crystal & space group & system & theory & remark & result & experiment \\
\hline
BeMnSe$_2$ & P-4m2 & magnetic ordering: UUD & r²SCAN & - & largest spin moment on one atom 4.259 μB; energy relative to the parallel start -93.67 meV per Mn atom & - \\
ludlockite As$_{10}$Fe$_4$O$_{22}$Pb & - & (001) biaxial strain, ε = +0.5% & r2SCAN+rVV10 & not the ground state & largest spin moment on one atom 4.084 μB & - \\
CrF$_6$K & R-3 & spiral magnetic structure, 120° turn angle & r²SCAN & - & largest spin moment on one atom 0.849 μB; energy relative to the parallel start 0.581 meV per Cr atom & - \\
HfVF6 & Fm-3m & - & LDA & - & largest spin moment on one atom 2.175 μB & - \\
Ca$_2$O$_4$V & I-42d & magnetic ordering: ferromagnetic & GGA-PBEsol & - & largest spin moment on one atom 0.853 μB & - \\
Ho2CN2O2 & #164 & at 10 GPa & GGA-PBEsol & - & largest spin moment on one atom 3.837 μB & - \\
Ba$_2$N$_2$Ni & I4/mmm & - & r²SCAN & - & largest spin moment on one atom 1.028 μB & - \\
Ba$_2$Fe$_{13}$O$_{22}$ & Cmce & - & N12-SX & - & largest spin moment on one atom 4.166 μB & - \\
CKO$_5$Pu & P6$_3$/mmc & - & r²SCAN & - & largest spin moment on one atom 2.421 μB & - \\
β-oxygen & - & - & rev-vdW-DF2 & - & largest spin moment on one atom 0.813 μB & - \\
Mn$_2$Na$_2$NiO$_6$ & R3 & in the NiAg$_2$Mn$_2$O$_6$ lattice & HSE & - & largest spin moment on one atom 2.991 μB & - \\
NiMnSb2O8 & Cmmm & - & TM & - & largest spin moment on one atom 2.742 μB & - \\
MnNbO$_3$ & R-3c & - & HSE & - & largest spin moment on one atom 4.515 μB & - \\
EuHCl (europium hydride chloride) & P4/nmm & +0.5% [110] uniaxial strain & PBE0 & - & largest spin moment on one atom 6.815 μB & - \\
FeB (iron monoboride) & Cmcm & spiral magnetic structure, 120° turn angle & LDA & - & largest spin moment on one atom 0.911 μB; energy relative to the parallel start 69.19 meV per Fe atom & FeB (Pnma): ordered moment = 1.1 μB (for Fe, 4 K, magnetisation) \\
CsMnSb & P4/nmm & - & LDA (VWN) & - & largest spin moment on one atom 3.698 μB & ordered moment = 4.31 μB (powder, for Mn, 10 K, neutron diffraction) \\
Ag$_2$Co$_2$O$_6$Te & C2/m & - & r2SCAN+rVV10 & - & largest spin moment on one atom 2.668 μB & - \\
Cs2PuO2F4 & C2/m & - & PBEsol+SOC & - & largest spin moment on one atom 1.883 μB; largest orbital moment on one atom, in size 1.728 μB & - \\
Br$_2$Cl$_4$KMoRb & C2 & uniaxial strain ∥ [001]: +2.4%, transverse dimensions constant & r²SCAN & - & largest spin moment on one atom 1.504 μB; energy relative to the unstrained cell 1.137 meV/atom; uniaxial stress, positive in tension 0.501 GPa & - \\
Ag$_2$CuF$_4$ & Cmce & (001) biaxial strain, ε = +1% & PBEsol+SOC & - & largest spin moment on one atom 0.644 μB; largest orbital moment on one atom, in size 0.065 μB & - \\
InMg$_2$MoO$_6$ & R3 & (0001) biaxial strain, ε = -1% & GGA-PBEsol & - & largest spin moment on one atom 0.469 μB; energy relative to the unstrained cell 2.386 meV/atom; mean in-plane stress, positive in tension -3.118 GPa & - \\
Cr$_3$MgS$_8$V & R3m & - & mTASK & - & largest spin moment on one atom 3.310 μB & - \\
CuCl$_2$ (cupric chloride) & - & atomically thin sheet, +2.4% in-plane uniaxial strain perpendicular to the shortest lattice vector, other dimensions fixed & r²SCAN & - & largest spin moment on one atom 0.550 μB; energy relative to the unstrained cell 0.313 meV/atom; uniaxial stress, positive in tension 0.280 N/m & - \\
FOTb & Cmme & in the ErOF lattice & GGA-PBEsol & - & largest spin moment on one atom 5.819 μB & - \\
LaO$_8$RuSr$_3$Zn & Amm2 & +1.6% (100) biaxial strain, out-of-plane dimension fixed & GGA-PBEsol & - & largest spin moment on one atom 1.419 μB; energy relative to the unstrained cell 5.718 meV/atom; mean in-plane stress, positive in tension 4.365 GPa & - \\
MoCo2Al & Fm-3m & spins up-down-up-down & MS0 & - & largest spin moment on one atom 1.404 μB; energy relative to the parallel start 96.97 meV per Co atom & - \\
MnO$_6$Sr$_2$W & P2$_1$/c & (100) biaxial strain, ε = +2.4% & HSE & not the ground state & largest spin moment on one atom 4.446 μB; energy relative to the unstrained cell 10.86 meV/atom; mean in-plane stress, positive in tension 5.505 GPa & unstrained MnO6Sr2W (P21/c): ordered moment = 4.54 μB (for Mn, 2.4 K, neutron powder diffraction) \\
VSe (vanadium(II) selenide) & Cmcm & +3% [010] uniaxial strain & HSE & - & largest spin moment on one atom 2.512 μB & - \\
NiO$_4$Y$_2$ & I4/mmm & in the La$_2$NiO$_4$ lattice & GAM & - & largest spin moment on one atom 1.295 μB & - \\
Fe$_2$InSi & P4/mmm & antiferromagnetic order between adjacent (110) planes & GGA-PBEsol & - & largest spin moment on one atom 0.000 μB; energy relative to the ferromagnetic start 16.64 meV per Fe atom & - \\
Na2InNiF8 & P2/m & on the lattice of Ag2InNiF8 & HSE & - & largest spin moment on one atom 0.926 μB & - \\
ilmenite-type manganese metagermanate & - & (0001) biaxial strain, ε = -0.5% & GGA-PBEsol & - & largest spin moment on one atom 4.273 μB; energy relative to the unstrained cell 0.603 meV/atom; mean in-plane stress, positive in tension -1.729 GPa & unstrained MnGeO3 (R-3): ordered moment = 4.6 μB (for Mn, 4.2 K, time-of-flight neutron powder diffraction) \\